DFT results

| Compound | Symmetry | Case | expt. | Theory | Remark | Result |
|---|---|---|---|---|---|---|
| Cu2TeS2Se2 | Fmm2 | sheet, 1 layer | - | PBE+D3(BJ) | - | mean distance to the nearest neighbour 2.369 Å; height between the outermost atoms 2.908 Å; lattice constant a 7.621 Å; lattice constant b 7.791 Å |
| BC8 C | - | substitutional aluminum, 1 in every 32 substituted | C (diamond, Fd-3m): band gap 5.47 eV (undoped) | r²SCAN | - | theoretical widest gap near the Fermi level 1.505 eV; theoretical gap between filled and empty levels 0.116 eV |
| ordered GaTe0.5Se0.5 | P63mc | 2D sheet, 2-layer slab | - | r²SCAN+D3(BJ) | doubtful | electron affinity 4.39 eV |
| BaPbSr2Sn4O12 | I4/mmm | - | - | PBE | doubtful | hole mass (harmonic mean over directions) 1.179 m_e |
| Mn3Ge | Pm-3m | (111) surface, 8.3 Å film | - | PBEsol | - | work function 4.69 eV |
| RuNiGe4 | R-3m | neutral ruthenium vacancy, 24-site supercell | - | PBEsol | - | mean outward shift of the defect site's first shell of neighbours -0.068 Å; largest shift of a host atom 0.151 Å |
| CoAl6 | C2/m | (001) slab, 12.7 Å thick layer | - | r²SCAN | - | work function 4.07 eV |
| Cu5Zn2 | R-3m | (11-20) surface, 3.9 Å film | - | r²SCAN | - | theoretical band gap 0.00 eV |
| SnSi7 | Fmm2 | - | - | GFN1-xTB (tight binding) | - | volume 22.9 Å³ per atom |
| ordered Ga1.5Al0.5S3 | Cm | (010) slab, 3.7 Å thick layer | - | PET-OMat-S+D3(BJ) (machine-learned potential) | - | surface energy 0.50 J/m² |
| LiGaSeS | Cm | - | - | PBEsol | - | formation energy -0.84 eV per atom |
| Hf2GeSiO8 | I-4 | neutral hafnium vacancy (site 2 of 2), 24-site supercell | - | PBEsol | - | mean outward shift of the defect site's first shell of neighbours 0.197 Å; largest shift of a host atom 0.462 Å |
| Ge2N2O | Cm | Cl substituting for O, 1 in 6 | - | PBEsol | doubtful | substitution energy 3.59 eV |
| β-FeB | Pnma | - | ordered moment 1.1 μB (for Fe, 4 K, magnetisation) | PBE | - | density of states within about 0.2 eV of the Fermi level 0.784 states/eV per atom; spin polarisation near the Fermi level -75.11 %; largest spin moment on one atom 1.196 μB |
| PdSi | - | slab cut parallel to the (100) plane, approx. thickness 11 Å, Al instead of the outermost Si | - | PBE | - | mean distance to the nearest neighbour 2.442 Å; height between the outermost atoms 10.27 Å; distance from a replaced site to the nearest atom of the rest of the film 2.475 Å |
| PbMgSe2 | R-3m | (11-20) surface, 4.1 Å film | - | HSE06@PBE | - | electron affinity 2.77 eV |